Calculations on Ta2NbCo9 in P-3m1 with LDA yield a density of states within about 0.4 eV of the Fermi energy of 1.120 states/eV per atom.
Calculations on HfZrTi2O8 in C222 (-1% uniaxial strain parallel to [010]) with PBEsol yield an average volume per atom of 13 A^3/atom.
With LDA, we obtain for In2Ga3AuBi6 in P3m1 (at the lattice parameters of In2Ga3AuSb6) a mean nearest-neighbor separation of 2.647 angstrom and an average of the 4 shortest interatomic distances from the Bi site of 2.676 angstrom.
With LDA, we obtain for Y3ScO6 in R3 ((10-10) in-plane biaxial strain of -0.5%) a m_e* of 0.69 m₀.
Calculations on TiSiC2 in R3m with PET-MAD-S 1.6+D3(BJ) (machine-learned potential) yield an isotropic shear modulus μ (Hill approximation) of 100.9 GPa, an aggregate Young's modulus Y (VRH) of 256.8 GPa, a C11 of 373.2 GPa, a C12 of 99.76 GPa, a C13 of 92.63 GPa and a C33 of 375.7 GPa.
With PBEsol, we obtain for Fe3GaO in Pm-3m a spin polarization near E_F of -59.26 % and a maximum spin magnetic moment on a single atom of 1.795 μ_B.
With MACE-MPA-0+D3(BJ) (machine-learned potential), we obtain for BiTaC2 in R3m (remark: doubtful: it relaxed to a cell whose proportions differ from the given one's by over 8%) an average volume per atom of 17 A^3/atom.
With revPBE, we obtain for Cu4InGa3O8 in C2/m (remark: doubtful: it includes the strain energy of another functional's geometry) an E_f of -1.1 eV atom⁻¹.
With r2SCAN, we obtain for ZrTa2IrCo8 in Cm a theoretical band-gap energy of 0.0 eV.
Calculations on a freestanding sheet of PbSe (at the lattice parameters of SnSe) with PBEsol yield a valence band maximum below the vacuum level of 4.1 eV.
Calculations on TiWCo4 in F-43m with PBE yield a density of states within about 0.2 eV of the Fermi energy of 1.548 states/eV per atom, a spin polarization near E_F of -12.84 % and a maximum spin magnetic moment on a single atom of 0.362 μ_B.
With PBEsol, we obtain for In2Al2PAs3 in R3m an average volume per atom of 25 A^3/atom.
With LDA, we obtain for MoGeSi in I4mm ((001) in-plane biaxial strain of +0.8%) (remark: doubtful: the average over energy may be far from the value at the Fermi level itself, and can even change the other way) a density of states within about 0.2 eV of the Fermi energy of 0.115 states/eV per atom.
Calculations on As2SeTe2 in R3m with PBE+D3(BJ) yield a lowest zone-center optical phonon frequency (negative if imaginary) of 30.07 cm⁻¹.
Calculations on Zn4Te3Se in P-43m with LDA yield a theoretical band-gap energy of 1.0 eV.
Calculations on TiPb2S6 in P-3m1 ((0001) in-plane biaxial strain of +1.5%) with PET-OMAD-S+D3(BJ) (machine-learned potential) yield an average volume per atom of 21 A^3/atom.
Calculations on CaSe in Fm-3m (on the lattice of PbSe) with SevenNet-l3i5 (machine-learned potential) (remark: without LO-TO splitting) yield a highest optical phonon frequency at Γ of 113 cm⁻¹. In experiments on unstrained CaSe (Fm-3m), the highest zone-centre phonon is 168 cm⁻¹ (single crystal, infrared reflection).
With PET-OMat-S (machine-learned potential), we obtain for PtAg2Au3 in P4mm a C44 of 29.34 GPa.
With PBE, we obtain for InAl3P2As2 in R3m ((0001) in-plane biaxial strain of -0.75%) a m_h* (harmonic average over directions) of 0.279 m₀.
With r2SCAN, we obtain for InGa3As4 in Amm2 an average volume per atom of 24 A^3/atom.
Calculations on InAlP2 in P-4m2 with MACE-MPA-0 (machine-learned potential) yield an average volume per atom of 23 A^3/atom.
Calculations on layered perovskite Sr2RuO4 with PBE yield an average volume per atom of 14 A^3/atom. Experiment gives Sr2RuO4 (I4/mmm) a volume of 13.63 Å³/atom (295 K, diffraction).
With PBE, we obtain for In4Si3O12 in I-43d an average volume per atom of 13 A^3/atom.
Calculations on YCd4PO4 in P4/mmm (+1.6% biaxial strain in the (001) plane) with PBE yield a cell length a of 4.732 angstrom, a lattice constant c of 7.722 angstrom, a ρ_calc of 6.084 g/cm^3, a mean nearest-neighbor separation of 2.328 angstrom, a shortest O nearest-neighbour distance of 2.223 angstrom and a distance from O to its farthest first-shell neighbor of 2.367 angstrom.